Calculated properties

Within DFT-HSE06, ordered Rb0.8K0.2F (space group Immm) is found to have a lattice constant a of 3.973 Å, a lattice constant b of 5.636 Å and a lattice constant c of 19.91 Å.

Within DFT-r2SCAN, NbW3Mo8 (space group Cmmm) is found to have a lattice constant a of 4.480 Å, a lattice constant b of 9.482 Å and a lattice constant c of 8.972 Å.

Within DFT-PBEsol, ZrCrGe (space group P-62m) is found to have a lattice constant a of 6.750 Å, a lattice constant c of 3.661 Å, a density of 7.444 g/cm³, a mean distance to the nearest neighbour of 2.586 Å and a shortest distance between two atoms of 2.458 Å.

Within DFT-r2SCAN, Au6Ag5Sn (space group C2/m) is found to have a lattice constant a of 5.060 Å, a lattice constant b of 8.820 Å, a lattice constant c of 9.774 Å, a density of 14.25 g/cm³, a mean distance to the nearest neighbour of 2.897 Å and a β of the conventional cell of 100.6 °.

An Au dopant on a Mg site in MgTi2Sn (space group P4/mmm) (1 in 8) was studied in DFT-r2SCAN, where its lattice constant a equals 4.153 Å, its lattice constant c equals 4.298 Å, its mean distance from the doped site to its 12 nearest neighbours equals 2.951 Å and its change in volume per atom equals -0.645 %.

Within DFT-r2SCAN, Rb2TlInO4 (space group P2/m) is found to have a lattice constant a of 5.932 Å, a lattice constant b of 3.416 Å and a lattice constant c of 6.705 Å.

Within DFT-PBEsol, BaLa2MnS5 (space group I4/mcm) (remark: not the ground state) is found to have a lattice constant a of 7.890 Å and a lattice constant c of 13.49 Å. Measurements on it find a = 7.973, c = 13.818 Å (diffraction).

ZrNb2Si2C5 (space group P3m1) was studied in DFT-r2SCAN, where its lattice constant a equals 3.289 Å and its lattice constant c equals 13.93 Å.